When Ir2ScHf (space group P42/mmc, #131) ([100] axis strained uniaxially by +1.2%) is calculated with CHGNet 0.3.0 (machine-learned potential), the strain energy per atom is 0.072 meV atom⁻¹ and the tension-positive uniaxial stress is 0.130 GPa.
We ran PET-OMat-S (machine-learned potential) on Al3Co2Fe2Si (space group P4/mmm, #123) (P4/mmm-type order, 8% pairs of dissimilar atoms) and found that its cell volume per atom is 11.4 Å^3/atom.
We ran PBEsol on barium fluosilicate (space group Fm-3m, #225) and found that its cell volume per atom is 19.4 Å^3/atom. As measured, BaSiF6 (R-3m) has a volume of 13.08 Å³/atom (diffraction).
When 4H-SiC (space group P63mc) is calculated with HSE06, the unit cell dimension a is 3.071 Å, the unit-cell edge length c is 10.05 Å, the ρ_calc is 3.244 g/cm³, the mean distance to the closest neighbouring atom is 1.880 Å, the min. C–1NN distance is 1.879 Å and the longest C–neighbour distance in the first coordination sphere is 1.890 Å. Measurements on SiC (P63mc) find a = 3.08 Å (4H, may contain about 1 at% Al, X-ray diffraction) and a density of 3.21 g/cm³ (4-layer polytype, ceramic, sintered, mixed 4H/6H, powder with 0.6 wt% O).
When AlMnRuZr (space group F-43m, #216) ([001] axis strained uniaxially by +1.6%) is calculated with LDA, the DOS within ~0.2 eV of EF is 1.086 states/eV per atom, the Fermi-surface average of vF is 1.858 10⁵ m/s, the degree of spin polarisation around EF is -83.54 %, the largest local magnetic moment (spin contribution) is 1.716 μB, the strain energy per atom is 2.097 meV atom⁻¹ and the tension-positive uniaxial stress is 2.950 GPa.
We ran r²SCAN on silicon(IV) sulfide (space group I-42d, #122) (6 GPa) and found that its hole conductivity effective mass (directional harmonic mean) is 1.004 m₀.
We ran LDA on Al2STe2 (space group Imm2, #44) and found that its cell volume per atom is 27.3 Å^3/atom.
We ran MACE-MPA-0 (machine-learned potential) on Ga2ZnEu (space group Cmcm, #63) (remark: without LO-TO splitting) and found that its ω_max(Γ) is 187 cm^-1.